RPBE run on O2 Sn1 (P6222) finished: V/N = 24 Å3/atom; vs experimental value: O2 Sn1 (P42/mnm): volume 11.92 Å³/atom (diffraction)
PET-OMAD-S (machine-learned potential) run on Ge1 Nb1 Si3 Ti3 (Pm), +1% uniaxial strain along [100] finished: V/N = 15 Å3/atom
GGA-PBE run on Hf2 Nb1 (P-3m1), at 1 GPa finished: V/N = 21 Å3/atom
Vashishta (force field) run on SiO2 (C2221), -3% biaxial strain in the (100) plane finished: V/N = 14 Å3/atom; vs experimental value: unstrained SiO2 (C2221): volume 15.08 Å³/atom (diffraction)
GGA-PBEsol run on S1 Te1 Zn2 (P-4m2), -1% biaxial strain in the (001) plane finished: V/N = 23 Å3/atom
PET-OMat-S (machine-learned potential) run on Ge2 Ti1 Zr1 (Pmmn), at 3 GPa finished: V/N = 17 Å3/atom
r²SCAN run on cubic perovskite NaTaO3, +2% biaxial strain in the (001) plane finished: V/N = 13 Å3/atom; vs experimental value: unstrained NaTaO3 (Pm-3m): volume 12.15 Å³/atom (diffraction)
PET-MAD-S 1.6 (machine-learned potential) run on C1 Ca1 O3 (Pnma), -1% uniaxial strain along [001] finished: V/N = 12 Å3/atom; vs experimental value: unstrained C1 Ca1 O3 (Pnma): volume 11.35 Å³/atom (diffraction)
GGA-PBEsol run on Na2TiMoO6 (P4/mmm) finished: V/N = 11 Å3/atom
RPBE run on NiAs-type NiS, -1% biaxial strain in the (0001) plane finished: V/N = 13 Å3/atom; vs experimental value: unstrained NiS (P63/mmc): volume 13.71 Å³/atom (300 K, diffraction)
GGA-PBEsol run on Al1 H4 Li1 (P-43m), -0.75% biaxial strain in the (110) plane finished: V/N = 11 Å3/atom; vs experimental value: unstrained Al1 H4 Li1 (P21/c): volume 11.47 Å³/atom (diffraction)
MACE-MPA-0 (machine-learned potential) run on B8 Cr1 Fe1 (P2/m), -2.4% biaxial strain in the (001) plane finished: V/N = 7 Å3/atom
PBEsol+D3(BJ) run on Al1 Ga3 N2 P2 (Cmm2), +2.4% biaxial strain in the (001) plane finished: V/N = 15 Å3/atom
WC run on Ag4 Bi1 In1 (R3) finished: V/N = 20 Å3/atom
GGA-PBEsol run on Ta3Ti2C3Si2 (R3m) finished: V/N = 13 Å3/atom
LDA run on Ga2 In3 P5 (I-4m2), +1.2% uniaxial strain along [100] finished: V/N = 23 Å3/atom
GGA-PBE run on marcasite-type FeSe2, +1% biaxial strain in the (010) plane finished: V/N = 17 Å3/atom; vs experimental value: unstrained FeSe2 (Pnnm): volume 16.61 Å³/atom (diffraction)
GGA-PBE run on HfZr2NbO8 (P-4m2) finished: V/N = 11 Å3/atom
r²SCAN run on AgInSn2 (P-6m2) finished: V/N = 26 Å3/atom
GGA-PBE run on Mg2 O3 Zn1 (P-6m2), -1% biaxial strain in the (0001) plane finished: V/N = 11 Å3/atom
GGA-PBE run on Na2 Pt1 (P63/mmc), +0.5% biaxial strain in the (10-10) plane finished: V/N = 22 Å3/atom
LDA run on Na2Zn3Te4 (P-43m), +0.5% biaxial strain in the (111) plane finished: V/N = 28 Å3/atom
optB88-vdW run on In2 Li3 (R-3m) finished: V/N = 19 Å3/atom; vs experimental value: volume 19.18 Å³/atom (diffraction)
GGA-PBE run on Ga5 N6 Sc1 (Cm) finished: V/N = 12 Å3/atom
r2SCAN+D3(BJ) run on Cl3 Y1 (R-3), at 1 GPa finished: V/N = 28 Å3/atom; vs experimental value: Cl3 Y1 (C2/m) at ambient pressure: volume 31.05 Å³/atom (diffraction)
PBE+D3(BJ) run on WSSe (P3m1) finished: V/N = 19 Å3/atom
PBE+D4 run on Al2 Ga1 In1 N4 (Cm) finished: V/N = 12 Å3/atom
GGA-PBE run on B1 InN, -1.5% biaxial strain in the (001) plane finished: V/N = 13 Å3/atom; vs experimental value: unstrained InN (P63mc): volume 15.39 Å³/atom (diffraction)
PET-MAD-S 1.6 (machine-learned potential) run on Hf1 Pt1 Si1 (Pnma), +1.2% biaxial strain in the (001) plane finished: V/N = 16 Å3/atom; vs experimental value: unstrained Hf1 Pt1 Si1 (Pnma): volume 15.91 Å³/atom (diffraction)
GGA-PBEsol run on Nb1 W1 (P3m1) finished: V/N = 17 Å3/atom
GFN1-xTB (tight binding) run on brookite TiO2 (Pbca) finished: V/N = 10 Å3/atom; vs experimental value: volume 10.72 Å³/atom (diffraction)
BLYP run on bcc Ta finished: V/N = 19 Å3/atom; vs experimental value: volume 18.01 Å³/atom (diffraction)